EuSn3 (space group Pm-3m); DFT (PBE); net magnetization 0.00 μB/atom
BiMnO₃ (space group R3m); r2SCAN+U+rVV10; net magnetization 0.80 μB/atom [expt.: BiMnO3 (monoclinic distorted perovskite, C2/c): saturation moment per atom 0.784 μB (magnetization)]
Si₂O(BO₃)₂ (space group C2); DFT (r2SCAN); net magnetization 0.00 μB/atom
ErPdGa2 (space group Cmcm); DFT (PBE); volume 18.4 A^3/atom